Benchmark for half-Heusler ZrPdSn

Lattice constant a. Calculations give 6.31 Å with DFT-PBEsol, 6.391 Å with DFT-PBE and 6.361 Å with DFT-r2SCAN. Experiment gives 6.321 Å (AgAsMg type, powder).

Volume. Calculations give 21.8 Å³/atom with PW91, 22.05 Å³/atom with revPBE, 20.93 Å³/atom with DFT-PBEsol, 20.33 Å³/atom with DFT (LDA), 21.73 Å³/atom with PET-OMat-S (machine-learned potential), 21.26 Å³/atom with vdW-DF3-opt2, 21.41 Å³/atom with DFT-r2SCAN, 21.18 Å³/atom with MS1, 21.06 Å³/atom with PET-MAD-S 1.6+D3(BJ) (machine-learned potential), 21.75 Å³/atom with DFT-PBE, 21.85 Å³/atom with optB88-vdW, 21.37 Å³/atom with PET-MAD-S 1.6 (machine-learned potential), 21.08 Å³/atom with MS2 and 21.22 Å³/atom with DFT-HSE06. In the lab it is 21.05 Å³/atom (diffraction).

Density. Calculations give 8.363 g/cm³ with DFT-PBEsol, 8.05 g/cm³ with DFT-PBE, 8.24 g/cm³ with vdW-DF3-opt2, 8.24 g/cm³ with r²SCANh, 8.25 g/cm³ with DFT-HSE06, 8.18 g/cm³ with DFT-r2SCAN and 8.26 g/cm³ with r²SCAN+rVV10. Experiment gives 8.32 g/cm³ (AgAsMg type, powder, X-ray density).